DFT results

When Mg2La2Li2Si3Ge in C2, monoclinic is calculated with PET-MAD-S 1.6 (machine-learned potential), the volume is 21 Å³ per atom.
We ran hybrid DFT (HSE06) on Au2S in Pn-3m, cubic and found that its volume is 25 Å³ per atom. As measured, it has a volume of 21.09 Å³/atom (diffraction).
We ran DFT (LDA) on SrPdAuSi2 in F222, orthorhombic and found that its volume is 18 Å³ per atom.
We ran DFT (LDA) on B4PAsSb2 in R3m, rhombohedral and found that its volume is 15 Å³ per atom.
We ran PET-OMat-S (machine-learned potential) on ZrWMo2Si8 in P4/mmm, tetragonal and found that its volume is 14 Å³ per atom.
When Ca2LaTaO6 in C2/m, monoclinic is calculated with r2SCAN+D3(BJ)+SOC, the volume is 14 Å³ per atom.
When Mg6LaTi in P4/mmm, tetragonal is calculated with BLYP (remark: not the ground state), the volume is 24 Å³ per atom.
We ran PET-OMat-S (machine-learned potential) on CsCl-type CoSi (+1% uniaxial strain along [001]) and found that its volume is 11 Å³ per atom.